Simulation summary

Measurements on AlAs (phase not stated) find a density of 3760 kg/m³ (4 K). Within DFT-r2SCAN, NiAs-type aluminum arsenide (space group P63/mmc) is found to have a unit cell dimension a of 3.755 Å, a c lattice constant of 5.916 Å, a ρ_calc of 4.684 g cm⁻³, an average distance from each atom to its closest neighbor of 2.624 Å and a mean nearest-neighbour (NN) distance of aluminum for a coordination number of 6 of 2.624 Å.
YFe2Ga2C (space group P4/mmm) (ε_biax = -1.5% in the (001) plane) was studied in DFT-r2SCAN, where its unit cell dimension a equals 3.771 Å, its c lattice constant equals 5.560 Å, its ρ_calc equals 7.394 g cm⁻³, its average distance from each atom to its closest neighbor equals 2.212 Å, its minimum distance from C to its nearest neighbors equals 1.885 Å and its maximum first-shell bond length around carbon equals 1.885 Å.
Cd2HgS2Te (space group Cm) was studied in DFT-HSE06, where its unit cell dimension a equals 4.328 Å, its lattice parameter b equals 6.097 Å, its c lattice constant equals 7.492 Å, its ρ_calc equals 5.977 g cm⁻³, its average distance from each atom to its closest neighbor equals 2.598 Å and its mean nearest-neighbour (NN) distance of tellurium for a coordination number of 4 equals 2.811 Å.
Within DFT-r2SCAN, AlB4N5 (space group I-4) (ε_biax = +4.5% in the (001) plane) is found to have a unit cell dimension a of 6.212 Å, a c lattice constant of 3.685 Å, a ρ_calc of 3.275 g cm⁻³, an average distance from each atom to its closest neighbor of 1.631 Å, a minimum distance from B to its nearest neighbors of 1.602 Å and a maximum first-shell bond length around boron of 1.656 Å.
Ta3NbPd8 (space group C2/m) was studied in DFT-PBEsol, where its unit cell dimension a equals 9.344 Å, its lattice parameter b equals 8.364 Å, its c lattice constant equals 4.791 Å, its ρ_calc equals 13.48 g cm⁻³, its average distance from each atom to its closest neighbor equals 2.760 Å and its lattice parameter β (conventional cell) equals 101.9 °.
ZrAl2Si (space group I4/mmm) was studied in DFT-r2SCAN, where its unit cell dimension a equals 3.840 Å, its c lattice constant equals 9.033 Å, its ρ_calc equals 4.321 g cm⁻³ and its average distance from each atom to its closest neighbor equals 2.715 Å.
Within DFT-HSE06, Zr2TaNb5O12 (space group P1) is found to have a unit cell dimension a of 6.742 Å, a lattice parameter b of 6.748 Å, a c lattice constant of 6.756 Å, a ρ_calc of 6.085 g cm⁻³ and an average distance from each atom to its closest neighbor of 2.044 Å.
scandium oxysulfide (space group P-3m1) was studied in DFT-r2SCAN, where its unit cell dimension a equals 3.541 Å, its c lattice constant equals 6.268 Å, its ρ_calc equals 3.757 g cm⁻³ and its average distance from each atom to its closest neighbor equals 2.233 Å.
Measurements on Ag2CdSnS4 (orthorhombic, Cmc21) find a density of 4.9521 g/cm³ (X-ray density). Within DFT-r2SCAN, stannite Ag2CdSnS4 is found to have a unit cell dimension a of 5.738 Å, a c lattice constant of 11.95 Å, a ρ_calc of 4.857 g cm⁻³ and an average distance from each atom to its closest neighbor of 2.471 Å.
Within DFT-r2SCAN, MoPt2-type WPt2 (ε_biax = +2% in the (001) plane) is found to have a unit cell dimension a of 2.826 Å, a lattice parameter b of 4.037 Å, a c lattice constant of 8.192 Å, a ρ_calc of 20.40 g cm⁻³, an average distance from each atom to its closest neighbor of 2.711 Å and a minimum distance from Pt to its nearest neighbors of 2.692 Å.
In the lab, CdSe (cadmoselite, wurtzite type, P63mc) shows a density of 5.66 g/cm³ (X-ray density). CdSe (space group P6222) was studied in DFT-HSE06, where its unit cell dimension a equals 4.243 Å, its c lattice constant equals 9.887 Å, its ρ_calc equals 6.185 g cm⁻³, its average distance from each atom to its closest neighbor equals 2.686 Å and its mean nearest-neighbour (NN) distance of cadmium for a coordination number of 4 equals 2.686 Å.
Within DFT-r2SCAN, Zr2NiAl8 (space group P4/mmm) is found to have a unit cell dimension a of 4.096 Å, a c lattice constant of 10.78 Å, a ρ_calc of 4.197 g cm⁻³ and an average distance from each atom to its closest neighbor of 2.666 Å.
AuCu3Zn4 (space group P4/mmm) was studied in DFT-r2SCAN, where its unit cell dimension a equals 3.872 Å, its c lattice constant equals 7.091 Å, its ρ_calc equals 10.14 g cm⁻³ and its average distance from each atom to its closest neighbor equals 2.592 Å.
Nb4AsP3 (space group C2) (+0.75% biaxial strain in the (001) plane) was studied in DFT-r2SCAN, where its unit cell dimension a equals 4.802 Å, its lattice parameter b equals 11.61 Å, its c lattice constant equals 4.751 Å, its ρ_calc equals 6.762 g cm⁻³, its average distance from each atom to its closest neighbor equals 2.551 Å and its minimum distance from P to its nearest neighbors equals 2.541 Å.
Within DFT-r2SCAN, InGaB2N4 (space group I-42m) (ε_biax = -0.8% in the (110) plane) is found to have a unit cell dimension a of 4.080 Å, a c lattice constant of 8.764 Å, a ρ_calc of 5.968 g cm⁻³, an average distance from each atom to its closest neighbor of 1.741 Å, a minimum distance from Ga to its nearest neighbors of 1.927 Å and a maximum first-shell bond length around gallium of 1.933 Å.
Within DFT-r2SCAN, RbCdYBr5Cl (space group P1) (under uniaxial strain of +2% in the [001] direction) is found to have a unit cell dimension a of 7.082 Å, a lattice parameter b of 7.113 Å, a c lattice constant of 7.659 Å, a ρ_calc of 3.554 g cm⁻³, an average distance from each atom to its closest neighbor of 2.794 Å and a minimum distance from Y to its nearest neighbors of 2.631 Å.
Experiment gives Ti2AlN (P63/mmc) a = 2.989, c = 13.615 Å (powder, XRD) and a density of 4.3 g/cm³. Ti2AlN (space group P63/mmc) was studied in DFT-r2SCAN, where its unit cell dimension a equals 2.977 Å, its c lattice constant equals 13.62 Å, its ρ_calc equals 4.344 g cm⁻³ and its average distance from each atom to its closest neighbor equals 2.263 Å.
In the lab, HgTe (F-43m) shows a density of 8.17 g/cm³. Within DFT-HSE06, cinnabar-type mercury telluride is found to have a unit cell dimension a of 4.724 Å, a c lattice constant of 10.34 Å, a ρ_calc of 8.179 g cm⁻³, an average distance from each atom to its closest neighbor of 2.695 Å, a minimum distance from Hg to its nearest neighbors of 2.695 Å and a maximum first-shell bond length around mercury of 2.695 Å.
Experimentally, AuSn2 (ε, orthorhombic, Pbca) has a density of 10.07 g/cm³. Within DFT-PBEsol, AuSn2 (space group C2/c) is found to have a unit cell dimension a of 8.199 Å, a lattice parameter b of 7.882 Å, a c lattice constant of 5.314 Å, a ρ_calc of 10.36 g cm⁻³, an average distance from each atom to its closest neighbor of 2.800 Å and a lattice parameter β (conventional cell) of 125.8 °.
Cd2SnPbPSb3 (space group P1) was studied in DFT-PBEsol, where its unit cell dimension a equals 6.348 Å, its lattice parameter b equals 6.422 Å, its c lattice constant equals 7.752 Å, its ρ_calc equals 6.065 g cm⁻³ and its average distance from each atom to its closest neighbor equals 2.651 Å.
Within DFT-r2SCAN, VMoSi2C4 (space group P3m1) (at 4 GPa) is found to have a unit cell dimension a of 3.088 Å, a c lattice constant of 10.73 Å, a ρ_calc of 4.703 g cm⁻³, an average distance from each atom to its closest neighbor of 1.904 Å and an average of the 4 shortest interatomic distances from the V site of 1.935 Å.
Ba2AgSbO6 (space group I4/m) was studied in DFT-HSE06, where its unit cell dimension a equals 5.584 Å, its c lattice constant equals 9.305 Å, its ρ_calc equals 6.870 g cm⁻³ and its average distance from each atom to its closest neighbor equals 2.141 Å.
Within DFT-r2SCAN, MgZn4S3Se2 (space group R3m) is found to have a unit cell dimension a of 3.926 Å, a c lattice constant of 48.20 Å, a ρ_calc of 4.181 g cm⁻³ and an average distance from each atom to its closest neighbor of 2.380 Å.
Within DFT-r2SCAN, CsCaP (space group P4/nmm) is found to have a unit cell dimension a of 5.083 Å, a c lattice constant of 8.101 Å, a ρ_calc of 3.236 g cm⁻³, an average distance from each atom to its closest neighbor of 3.157 Å, a minimum distance from P to its nearest neighbors of 2.899 Å and a maximum first-shell bond length around phosphorus of 2.899 Å.